Calculated properties

At the PET-MAD-S 1.6 (machine-learned potential) level, ZrGe2N4 [R3m] shows a bulk modulus of 198 GPa.

At the DFT (PBEsol) level, CdZnSe2 [P3m1] shows a lowest optical phonon at the zone centre (negative if imaginary) of 38.01 cm⁻¹.

According to r2SCAN meta-GGA, orthorhombic TiWAl4 [No. 38] has a density of states within about 0.2 eV of the Fermi level of 0.384 states/eV per atom.

According to DFT (PBE), AlInGa2Sb4 [Pm] (+1.6% biaxial strain in the (001) plane) (remark: doubtful: the k-mesh, or the interpolation on it, may be too coarse) has a lattice constant c of 8.876 Å, a density of 4.934 g/cm³, a mean distance to the nearest neighbour of 2.728 Å, a shortest distance from In to its first shell of neighbours of 2.856 Å, a longest distance from In to its first shell of neighbours of 2.867 Å and a strain normal to the (001) plane of -1.010 %.

According to r2SCAN+rVV10, tetragonal Pd5CaSe [No. 123] has a bulk modulus of 127 GPa.

At the PET-OMat-S (machine-learned potential) level, In2GaSb3 [P3m1] shows an elastic constant C44 of 16.49 GPa.

According to DFT-LDA, trigonal tellurium [No. 152] has a lattice constant a of 4.255 Å, a lattice constant c of 5.917 Å, a density of 6.853 g/cm³ and a mean distance to the nearest neighbour of 2.893 Å. In experiments on it, a = 4.457, c = 5.929 Å (selenium type, hexagonal) and the density is 6.24 g/cm³ (hexagonal-rhombohedral, 293 K).

At the DFT (PBE) level, Hf5VC4 [P-3m1] (remark: doubtful: it includes the strain energy of another functional's geometry) shows a formation energy of -0.61 eV/atom.

According to DFT (PBE), tetragonal MgRuSn4 [No. 140] has a lattice constant a of 6.851 Å, a lattice constant c of 11.39 Å, a density of 7.461 g/cm³, a mean distance to the nearest neighbour of 2.866 Å, a shortest distance from Ru to its first shell of neighbours of 2.846 Å and a longest distance from Ru to its first shell of neighbours of 2.876 Å. Experimentally, MgRuSn4 (I4/mcm) has a = 6.747, c = 11.181 Å (diffraction).

According to DFT (PBEsol), rhombohedral lanthanum aluminium oxide (LaAlO3) [No. 160] (on the lattice of InAlO3) has a calculated smallest direct gap of 3.175 eV. Measurements on unstrained LaAlO3 (perovskite, R-3c) find a band gap of 5.6 eV.

At the PBE+D3(BJ) level, NaS [F-43m] (remark: doubtful: it includes the strain energy of another functional's geometry) shows an energy relative to the P63/mmc structure of 829.0 meV/atom.

At the r2SCAN meta-GGA level, tetragonal HfNbC2 [No. 123] (+4.5% biaxial strain in the (001) plane) shows a lowest optical phonon at the zone centre (negative if imaginary) of 150.1 cm⁻¹.

According to DFT (PBEsol), BaZrSe3 [Pnma] has a volume of 26.4 Å³/atom.

According to PBE+D3+SOC, zincblende aluminum monophosphide has a volume of 20.7 Å³/atom.

At the DFT (PBEsol) level, SnHfSi2O8 [Cm] shows a volume of 10.1 Å³/atom.

According to DFT (PBE), trigonal ordered In0.5Ga0.5As [No. 156] (-3% biaxial strain in the (10-10) plane) has a volume of 25.6 Å³/atom.

According to DFT-LDA, orthorhombic Zr3MoN4 [No. 65] (-0.75% uniaxial strain along [010]) has a density of states within about 0.2 eV of the Fermi level of 0.320 states/eV per atom.

According to DFT-LDA, Hg3SeTe2 [C222] (on the lattice of Cd3SeTe2) has a density of states within about 0.2 eV of the Fermi level of 0.029 states/eV per atom.

According to DFT (PBE), tetragonal SrCoSeO2 [No. 123] has a formation energy of -0.98 eV/atom.

At the DFT-LDA level, cubic Al4AsN3 [No. 215] shows a volume of 12.7 Å³/atom.

According to CHGNet 0.3.0 (machine-learned potential), VMoN2 [P-3m1] (-1.5% biaxial strain in the (0001) plane) (remark: without LO-TO splitting) has a highest zone-center phonon frequency of 561 cm-1.

According to DFT (PBE), monoclinic ordered Ga0.75Al0.25N [No. 8] (-2% biaxial strain in the (010) plane) has an energy relative to the unstrained cell of 10.90 meV/atom and a mean in-plane stress, positive in tension of -7.542 GPa.

According to DFT-LDA, tetragonal KMgYN2 [No. 115] (at 4 GPa) has a mean electron effective mass of 0.33 m_e.

At the r2SCAN+rVV10 level, tetragonal ordered Ba0.5Ca0.5TiO3 [No. 99] shows a shear modulus (Hill average) of 45.71 GPa, a Young's modulus (Hill average) of 123.0 GPa, an elastic constant C11 of 336.4 GPa, an elastic constant C12 of 90.06 GPa and an elastic constant C13 of 83.82 GPa.